Cu2Co2AsSb in P4mm, [110] axis strained uniaxially by -0.75%
functional: PBEsol
total magnetic moment per atom: 0.0 μ_B/atom

BaCaTi2O6 in P4mm, on the lattice of BaSrTi2O6
functional: PBE
frequency of the lowest Γ-point optical mode (negative values denote imaginary frequencies): -103.8 cm^-1
orientationally averaged electronic relative permittivity ε_r,∞: 5.801
mean long-wavelength refractive index: 2.409
signed birefringence (n_ε − n_ω): -0.158

alpha-cristobalite silicon(IV) oxide, [110] axis strained uniaxially by -1%
functional: HSE06@PBE
computed lowest direct band-gap energy E_dir: 7.434 eV
expt.: unstrained SiO2 (P42/mnm): optical gap = 8.75 eV (single crystal, 290 K, optical absorption threshold)

tetragonal thallium indium telluride
functional: r²SCAN
atomic volume: 34 A^3/atom
expt.: volume = 32.38 Å³/atom (diffraction)

Mg3Zn2O5 in C2/m, [001] axis strained uniaxially by +3%
functional: PBEsol
a-axis lattice constant: 9.969 Å
lattice parameter b: 2.980 Å
cell parameter along the c axis: 7.548 Å
density ρ: 4.872 g/cm³
average nearest-neighbor distance: 2.117 Å
shortest O–X distance (X in the first shell): 2.100 Å

SiGe in Cm, [010] axis strained uniaxially by -0.8%
functional: PBE
hole effective mass (harmonic mean over directions): 0.134 m₀
elastic strain energy: 0.750 meV atom⁻¹
axial stress under uniaxial loading (tensile positive): -1.226 GPa

Sn4AsF4Cl in Cm, at a pressure of 1.5 GPa
functional: rev-vdW-DF2
remark: doubtful: the gap is so narrow that the bands may be inverted
effective mass of electrons: 0.50 m₀

NiPt in Pm-3m, at 1.5 GPa
functional: SevenNet-0 (machine-learned potential)
elastic constant C11: 177.2 GPa
elastic constant C12: 235.8 GPa
elastic constant C44: 77.62 GPa

InGa3Al2P6 in R3, +1% uniaxial strain along [1-100], other dimensions held
functional: PBEsol
average nearest-neighbor distance: 2.378 Å
shortest Ga–X distance (X in the first shell): 2.369 Å
longest center-to-vertex distance in the Ga coordination polyhedron: 2.402 Å

MnCoNi6 in P4/mmm
functional: PET-OMat-S (machine-learned potential)
elastic constant C44: 129.4 GPa

magnetite (Fe3O4) in Fd-3m
functional: PBEsol
formation energy from the elements: -1.3 eV/atom
expt.: formation enthalpy = -1118.4 kJ/mol

Co3NiCu3Zn in P-6m2, at a pressure of 2 GPa
functional: PBEsol
atomic volume: 11 A^3/atom

AlNbO4 in P-4m2
functional: SevenNet-0 (machine-learned potential)
frequency of the lowest Γ-point optical mode (negative values denote imaginary frequencies): -91.42 cm^-1

PtNiSi2 in Pmn21, [010] axis strained uniaxially by +1%
functional: PBEsol
atomic volume: 13 A^3/atom

δ-tungsten mononitride
functional: LAK
near-Fermi-level density of states (DOS, window half-width ≈ 0.2 eV): 0.518 states/eV per atom
mean Fermi speed: 7.042 10⁵ m/s

löllingite-type ruthenium diarsenide
functional: PBE
atomic volume: 17 A^3/atom
expt.: volume = 16.61 Å³/atom (diffraction)

YScAlN3 in P3m1, -1.6% (10-10) biaxial strain
functional: LDA
remark: doubtful: the gap is so narrow that the bands may be crossed or inverted
computed VBM–CBM gap: 0.1 eV

Mg2TiGeO6 in R3
functional: MACE-MPA-0 (machine-learned potential)
remark: without LO-TO splitting
highest Γ-point phonon frequency: 684 cm^-1

Sc2InN3 in P-3m1, +2.4% biaxial strain parallel to (0001), zero out-of-plane strain
functional: HSE03
computed lowest direct band-gap energy E_dir: 3.182 eV

TiCO4 in Cmmm
functional: PBEsol
atomic volume: 8 A^3/atom

Al2PAs in R3m
functional: PBEsol
elastic constant C13: 42.18 GPa
elastic constant C33: 153.4 GPa
elastic constant C44: 37.42 GPa
Poisson's ratio from the Hill-averaged bulk and shear moduli: 0.273
Vickers hardness predicted by an empirical model: 6.417 GPa
longitudinal sound velocity v_l (polycrystalline): 6.660 km s⁻¹

Ga4Ge3 in C2/m
functional: LAK
near-Fermi-level density of states (DOS, window half-width ≈ 0.2 eV): 0.366 states/eV per atom

InB3Sb4 in R3m
functional: LDA
atomic volume: 21 A^3/atom

AlBN2 in P-4m2, -1.2% (001) biaxial strain
functional: LDA
static ε_r: 10

CaEuAl8 in Cmmm
functional: r²SCAN
remark: doubtful: it includes the strain energy of another functional's geometry
formation energy from the elements: -0.3 eV/atom

WMo3Te8 in Pmm2
functional: PBE
remark: doubtful
effective mass of electrons: 0.54 m₀

Pd7Se2 in P21/c
functional: PBEsol
atomic volume: 15 A^3/atom
expt.: volume = 15.46 Å³/atom (diffraction)

B1 lithium hydride, [111] axis strained uniaxially by -1%
functional: HSE06@PBE
computed lowest direct band-gap energy E_dir: 3.979 eV

calcium wolframate in I41/amd
functional: PET-MAD-S 1.6 (machine-learned potential)
incompressibility: 80 GPa
expt.: CaWO4 (scheelite, I41/a): bulk modulus = 77 GPa (powder, high-pressure X-ray diffraction)

Li2VTe2 in P-4m2
functional: PBE
a-axis lattice constant: 4.521 Å
cell parameter along the c axis: 6.545 Å
density ρ: 3.973 g/cm³
average nearest-neighbor distance: 2.765 Å

RuCo5 in Amm2, -3% (100) biaxial strain
functional: SevenNet-l3i5 (machine-learned potential)
elastic strain energy: 27.24 meV atom⁻¹
mean in-plane stress (negative in compression): -13.31 GPa

HfNbSn2Se8 in Cm, constrained to the HfNbSn2S8 lattice
functional: LDA
near-Fermi-level density of states (DOS, window half-width ≈ 0.4 eV): 0.304 states/eV per atom